Ba2ZrTiO6 (space group Pmm2, No. 25), ε_biax = +3% in the (001) plane by WC → theoretical band-gap energy 2.20 eV [experiment: unstrained Ba2ZrTiO6 (alloy, Pm-3m): band gap = 3.3 eV (diffuse reflectance)]
HfCoNi2Si4 (space group Pm), +1% uniaxial strain along [100] by PBEsol → theoretical band-gap energy 0.00 eV
MgZn3S3Te (space group P3m1, No. 156) by HSE06 → theoretical band-gap energy 1.36 eV
K2CdSiSe4 (space group I-4), +1.5% uniaxial strain along [110], other dimensions held by LDA → theoretical band-gap energy 1.66 eV
wurtzite ZnSe (space group P6_3mc, No. 186), ε_biax = -2.4% in the (10-10) plane by HSE06@PBE → theoretical band-gap energy 2.23 eV [experiment: unstrained ZnSe (wurtzite, P63mc): band gap = 2.8 eV (0 K, direct)]
CeRu2Si2 (space group I4/mmm, No. 139), ε_biax = -1.5% in the (001) plane by PBEsol → theoretical band-gap energy 0.00 eV [experiment: unstrained CeRu2Si2 (tetragonal, I4/mmm): band gap = 0 eV (a metal, no gap)]
WS2, atomically thin sheet by LDA → theoretical band-gap energy 1.78 eV
LaCuOS (space group P4/nmm), -2% biaxial strain in the (001) plane by WC → theoretical band-gap energy 1.53 eV [experiment: unstrained LaCuOS (P4/nmm): band gap = 3.1 eV (298 K)]